DFT results

When Hf$_2$LaNaO$_6$ (space group #121) is calculated with SevenNet-0 (machine-learned potential), the E$_{form}$ is -3.30 eV atom⁻¹. When SnPtSSe3 (space group Pm) is calculated with PET-MAD-S 1.6 (machine-learned potential) (remark: doubtful: it includes the strain energy of another functional's geometry), the E$_{form}$ is -0.43 eV atom⁻¹. We ran rSCAN on α-caesium lead iodide (space group #221) (remark: doubtful: it includes the strain energy of another functional's geometry) and found that its E$_{form}$ is -1.29 eV atom⁻¹. In the lab, CsPbI3 (Pnma) shows a formation enthalpy of -538.9 kJ/mol (solution calorimetry in DMSO). We ran LDA on Na$_2$Te (disodium telluride) (space group #225) and found that its E$_{form}$ is -0.96 eV atom⁻¹. As measured, it has a formation enthalpy of -349.4 kJ/mol (298 K). When Sn$_3$SiGe$_3$C (space group #156) is calculated with SCAN (remark: doubtful: it includes the strain energy of another functional's geometry), the E$_{form}$ is 0.56 eV atom⁻¹. We ran optB88-vdW on tetragonal WSi2 (space group I4/mmm) (remark: doubtful: it includes the strain energy of another functional's geometry) and found that its E$_{form}$ is -0.16 eV atom⁻¹. In experiments on it, the formation enthalpy is -91.8 kJ/mol. When AlGa$_5$As$_6$ (space group #21) is calculated with PBE, the E$_{form}$ is -0.37 eV atom⁻¹. When PdPt$_2$IrSi$_4$ (space group #6) is calculated with PBE, the E$_{form}$ is -0.67 eV atom⁻¹. We ran LDA on GaIn$_5$As$_3$P$_3$ (space group #6) and found that its E$_{form}$ is -0.22 eV atom⁻¹. When a 2D sheet of W$_4$Te$_3$S$_5$ is calculated with r2SCAN (remark: doubtful: it includes the strain energy of another functional's geometry), the E$_{form}$ is -0.55 eV atom⁻¹. We ran PBEsol on CdHgTe2 (space group Cm) and found that its E$_{form}$ is -0.27 eV atom⁻¹. We ran r2SCAN on CdZnSe$_2$O$_6$ (space group #14) (remark: doubtful: it includes the strain energy of another functional's geometry) and found that its E$_{form}$ is -1.16 eV atom⁻¹. We ran vdW-DF-cx on HfCl4 (space group P2/c) (remark: doubtful: it includes the strain energy of another functional's geometry) and found that its E$_{form}$ is -2.01 eV atom⁻¹. In the lab, it shows a formation enthalpy of -991 kJ/mol. We ran vdW-DF2 on CuAgMg$_2$As$_2$ (space group #115) (remark: doubtful: it includes the strain energy of another functional's geometry) and found that its E$_{form}$ is -0.19 eV atom⁻¹. When chalcopyrite cadmium tin diarsenide is calculated with PBEsol, the E$_{form}$ is -0.09 eV atom⁻¹. Experimentally, it has a formation enthalpy of -60.7 kJ/mol. When NbW2S6 (space group Cm) is calculated with PBE (remark: doubtful: it includes the strain energy of another functional's geometry), the E$_{form}$ is -0.87 eV atom⁻¹. When GaSb (gallium(III) antimonide) is calculated with PBE, the E$_{form}$ is -0.16 eV atom⁻¹. In the lab, it shows a formation enthalpy of -41.8 kJ/mol (298 K). We ran revTPSS on LiAlO2 (space group P41212) (remark: doubtful: it includes the strain energy of another functional's geometry) and found that its E$_{form}$ is -2.75 eV atom⁻¹. Experiment gives it a formation enthalpy of -1188.7 kJ/mol (γ, 298.15 K, solution calorimetry). When ZnSiN2 (space group R-3m) is calculated with PBE (remark: doubtful), the E$_{form}$ is -0.27 eV atom⁻¹. We ran PBEsol on a 2D sheet of PdPtSe$_2$S$_2$ (space group #7) (1 layer) (remark: doubtful: it includes the strain energy of another functional's geometry) and found that its E$_{form}$ is -0.23 eV atom⁻¹. When HfSnO4 (space group P2/c) is calculated with PBE, the E$_{form}$ is -2.52 eV atom⁻¹. We ran r2SCAN on BiVO$_4$ (bismuth orthovanadate) (space group #125) and found that its E$_{form}$ is -2.06 eV atom⁻¹. When AlMn$_8$Zr$_3$ (space group #156) is calculated with PBE, the E$_{form}$ is -0.23 eV atom⁻¹. We ran PBEsol on Si3GeSn2 (space group I-4m2) and found that its E$_{form}$ is 0.13 eV atom⁻¹. We ran PET-OMat-S (machine-learned potential) on InNi$_4$Sb (space group #187) and found that its E$_{form}$ is -0.08 eV atom⁻¹. When GaK$_3$Cl$_6$ (space group #225) is calculated with PBEsol, the E$_{form}$ is -1.65 eV atom⁻¹. When InGa2Al2P5 (space group Imm2) is calculated with SevenNet-0+D3(BJ) (machine-learned potential), the E$_{form}$ is -0.43 eV atom⁻¹. We ran PET-OMAD-S (machine-learned potential) on PtPdTe$_2$ (space group #160) and found that its E$_{form}$ is -0.27 eV atom⁻¹. When Pd$_2$CuRh$_3$ (space group #189) is calculated with PBE, the E$_{form}$ is 0.11 eV atom⁻¹. We ran LDA on Ga$_4$SSe$_3$ (space group #8) (remark: doubtful: it includes the strain energy of another functional's geometry) and found that its E$_{form}$ is -0.59 eV atom⁻¹. When SiGe$_2$N$_4$ (space group #11) is calculated with PBEsol (remark: doubtful), the E$_{form}$ is -0.54 eV atom⁻¹. We ran PBEsol on CdZn$_3$Se$_4$ (space group #215) and found that its E$_{form}$ is -0.63 eV atom⁻¹.